Simulation summary

## Pd2RhGe (Fmmm)
r²SCAN results
average volume per atom: 15 A^3/atom

## HfNiZn2 (Cmcm, orthorhombic)
r²SCAN results
average volume per atom: 15 A^3/atom

## Y2Rh4Cu2B (I4/mmm, tetragonal)
r²SCAN results
average volume per atom: 15 A^3/atom

## Y6Ge3TeSe2 (C2/m, monoclinic)
r²SCAN+rVV10 results
average volume per atom: 26 A^3/atom

## BaPt (Cmcm, orthorhombic)
r²SCAN results
average volume per atom: 30 A^3/atom
lab value: BaPt (P63/mmc): volume = 30.01 Å³/atom (293 K, diffraction)

## CdPdTeO6 (P-31c)
r²SCAN results
average volume per atom: 12 A^3/atom

## Ti4CrTc5 (P4/mmm, tetragonal)
r²SCAN results
average volume per atom: 14 A^3/atom

## Na8AuHg2 (C2/m, monoclinic)
r²SCAN results
average volume per atom: 28 A^3/atom

## TiNiAl2 (P4/mmm, tetragonal)
r²SCAN results
average volume per atom: 14 A^3/atom

## barium copper niobate (C2/m, monoclinic)
r²SCAN+U results
average volume per atom: 14 A^3/atom

## Hg2SnBr8 (C2/m, monoclinic)
r²SCAN+rVV10 results
average volume per atom: 33 A^3/atom

## Mn2OF3 (Pnma, orthorhombic)
r²SCAN+U results
average volume per atom: 13 A^3/atom

## Ta3Ru5 (Pbam, orthorhombic)
r²SCAN results
average volume per atom: 15 A^3/atom

## Sc3Ni3Zn (Cmcm, orthorhombic)
r²SCAN results
average volume per atom: 16 A^3/atom

## CaAgCrF6 (P-31c, trigonal)
r²SCAN+U results
average volume per atom: 15 A^3/atom

## Na4Al3Cr(P2O7)4 (P1, triclinic)
r²SCAN+U results
average volume per atom: 11 A^3/atom